{"compound": "ReLa2O5", "space_group": "#87", "method": "r²SCAN", "atomic volume [Å³/atom]": 15.1}
{"compound": "SnAu2BaS4", "space_group": "#20", "method": "r2SCAN+rVV10", "atomic volume [Å³/atom]": 25.2}
{"compound": "ordered CdSn0.5Ge0.5P2", "space_group": "#82", "system": "(102) face", "method": "r²SCAN", "surface energy σ [J m⁻²]": 0.74}
{"compound": "rhombohedral bismuth selenide", "method": "rev-vdW-DF2", "E_f [eV atom⁻¹]": -0.38, "experimental value": "formation enthalpy -139 kJ/mol, or -0.289 eV per atom (at 298 K, by electromotive force measurements)"}
{"compound": "InAs2Se6", "space_group": "#15", "system": "(001) face", "method": "r2SCAN+rVV10", "surface energy σ [J m⁻²]": 0.15}
{"compound": "GaLa2N3", "space_group": "#15", "method": "r²SCAN", "κ_lat along the highest-conductivity axis (T = 300 K, r²SCAN) [W/(m K)]": 2.81}
{"compound": "Sc5SbTe4", "space_group": "#87", "system": "(001) face", "method": "r2SCAN+rVV10", "WF [eV]": 3.23}
{"compound": "AlHg2CuTe4", "space_group": "#82", "method": "r²SCAN", "modulus of rigidity [GPa]": 19, "E-modulus [GPa]": 51}